Calculated properties

[PBEsol] CrNbSe₄, nanosheet, in-plane strain: +2.4%, biaxial: magnetization M = 0.43 μB per atom
[PBE+U] Na2ScMnF7 (space group Ima2): magnetization M = 0.00 μB per atom
[LDA] Al₄Mn (space group Im-3m), in the unit cell of MnGa₄: magnetization M = 0.00 μB per atom
[PBE+D3(BJ)] SbSe₄V (space group P-6m2), +1% equibiaxial strain in (0001): magnetization M = 0.15 μB per atom
[LDA] Fe₃Y (space group R-3m) (remark: doubtful: the result may owe much to the strain of another method's geometry): magnetization M = 1.46 μB per atom [experiment: net moment = 1.33 μB/atom (at 2 K, by SQUID magnetometry, on a polycrystal)]
[WC] AsS₆SbV₂ (space group Cm), in the unit cell of V₂PAsS₆: magnetization M = 0.40 μB per atom
[AM05] Mn2PtNi5 (space group P4/mmm): magnetization M = 1.15 μB per atom
[HSE06] Cd₂MnO₄ (space group Fmmm): magnetization M = 0.00 μB per atom
[r2SCAN] Fe4Co3Mn (space group Cmmm): magnetization M = 2.49 μB per atom
[PBE] AuNi (space group P4/mmm), ferromagnetic: magnetization M = 0.17 μB per atom
[PBE] KNiO₂ (space group I-42d): magnetization M = 0.00 μB per atom
[PBE] Co₃Ga₂Mn₃ (space group P-4m2): magnetization M = 1.35 μB per atom
[PBE] Br₆CrFe, nanosheet (remark: not the ground state): magnetization M = 1.00 μB per atom
[LDA] Mg₇V (space group I4/mmm), -2.4% equibiaxial strain in (110): magnetization M = 0.00 μB per atom
[PBEsol] HgMnSSe (space group Cm): magnetization M = 0.00 μB per atom
[PBEsol] Mg₄N₄V (space group P-43m), +1.2% equibiaxial strain in (110): magnetization M = 0.11 μB per atom